Crystal, Space group, System, observed, Method, Remark, Result
BeHg4Se5, "I-4, #82", -, -, r2SCAN+rVV10, -, shear modulus 18 GPa; Young's modulus 48 GPa
AlHgNb6, "P4/nmm, #129", -, -, r2SCAN, -, formation energy -0.1 eV per atom
Ni7CoOSe15, P1, -, -, r2SCAN, -, shear modulus 48 GPa; Young's modulus 120 GPa
OsTa3, "Pm-3n, #223", -, -, r2SCAN, -, shear modulus 118 GPa; Young's modulus 307 GPa
ScMg3N3, "R-3, #148", -, -, r2SCAN, -, magnetic moment 0.0 μB per atom
Sb2As2OSe2S3, "P-1, #2", -, -, r2SCAN+D4, -, magnetic moment 0.0 μB per atom
(01-15)-oriented Rh2O3 surface, "R-3c, #167", -, -, r2SCAN, -, surface energy 2.0 J/m²
Ta20Si13, "C2/c, #15", -, -, r2SCAN, -, mean surface energy of the equilibrium shape 2.22 J/m²; share of the equilibrium shape on its main form of face 26 %; flatness of the equilibrium shape 1.4; elongation of the equilibrium shape 1.02; sphericity of the equilibrium shape 0.93; formation energy of a 5 nm particle -0.340 eV per atom
NaCa3AlAs2Se2, P21/c, -, -, "an optimally tuned hybrid (PBE-based, with a spin-orbit correction)", -, "theoretical excess of the least direct gap over the band gap, by the optimally tuned hybrid 0.05 eV"
Si7B5C7, "Cm, #8", "neutral missing Si atom (v_Si), at the Si-rich extreme", -, r2SCAN, -, formation energy 6.1 eV
(20-1)-oriented AlPt4Ge2Si surface, "P21, #4", -, -, r2SCAN, -, work function 4.7 eV
CuGa2O6P, "C2/c, #15", "gap: HSE06, wavelength: 589, thickness: 500", -, "an independent-particle absorption spectrum (r2SCAN, shifted to HSE06's gap)", -, theoretical height of the onset of absorption above the band gap 1.75 eV; refractive index at 589 nm 1.55; birefringence at 589 nm 0.113
Mo12TiZr5O47Se, "P1, #1", -, -, HSE06, -, theoretical least direct gap 2.30 eV; theoretical band gap with spin-orbit coupling 2.26 eV
NbLiN2, "Pnma, #62", -, -, HSE06, -, theoretical least direct gap 2.10 eV
Au3AgPt2, "Amm2, #38", -, -, r2SCAN, -, density 18.07 g/cm³; energy above competing phases 39 meV/atom; cohesive energy 4.08 eV/atom; states at Fermi level 0.41 per eV per atom
Sr2SnO4, Cmce, (100) surface, -, r2SCAN, -, surface energy 1.1 J/m²
Al4Ge3Sb4SiO24, "Pmm2, #25", -, -, HSE06, -, theoretical band gap 4.1 eV
(114)-oriented CuLiNaRbTe2 surface, "P4mm, #99", -, -, "HSE06, as a correction to r2SCAN+rVV10", from the mean of two faces 0.3 eV apart; a learned potential puts a cut that couldn't be used 0.14 J/m² lower, ionisation energy by HSE06 3.55 eV; electron affinity by HSE06 at the most stable face 1.64 eV
OsBi2O6, "P42/mnm, #136", -, -, r2SCAN, -, volume 15 Å³ per atom
HfIn2O5, "Pnma, #62", -, -, r2SCAN, -, magnetic moment 0.0 μB per atom
MoW3S8, "P-6m2, #187", -, "Mo0.25W0.75S2 (alloy, P63/mmc): optical gap 1.9 eV (1 layer, reflectance contrast at room temperature)", HSE06 with spin-orbit coupling, -, theoretical band gap 1.3 eV
LaBa4O5, "I4, #79", -, -, r2SCAN, -, magnetic moment 0.0 μB per atom
Ir8As8Te3Se5, "P1, #1", -, -, r2SCAN+rVV10, -, bulk modulus 159 GPa
Ti2Os, P-3m1, -, -, r2SCAN, -, magnetic moment 0.0 μB per atom
GeMoO4, P21/c, -, -, HSE06, -, bulk modulus in HSE06 253 GPa; shear modulus in HSE06 122 GPa; Young's modulus in HSE06 315 GPa
RuAlLa2O6, "P21/c, #14", -, -, r2SCAN, -, formation energy -3.0 eV per atom
(001)-oriented Hf6BaN9 surface, "P-1, #2", -, -, r2SCAN, may be polar, surface energy 1.0 J/m²
Tl2ThLi, "Fm-3m, #225", -, -, BEEF-vdW, -, formation energy 0.0 eV per atom
La3Cr2N6, I4/mmm, -, -, r2SCAN, -, magnetic moment 0.0 μB per atom
HgK2SiO4, "I-4, #82", -, -, NEVPT2, -, energy of Co²⁺'s ⁴T1(F) band 0.85 eV; energy of Co²⁺'s ⁴T1(P) band 2.51 eV
NbTaTi2C4, "I-4m2, #119", -, -, r2SCAN, -, density 8.12 g/cm³; energy above competing phases 0 meV/atom; cohesive energy 7.65 eV/atom; states at Fermi level 0.27 per eV per atom
ReW4Si10, "Immm, #71", interstitial H atom (H_i), -, r2SCAN, -, binding energy of one added H atom -1.92 eV; volume that one added H atom takes up 3.6 Å³; change of the cell's net moment with one H atom added 0.00 μB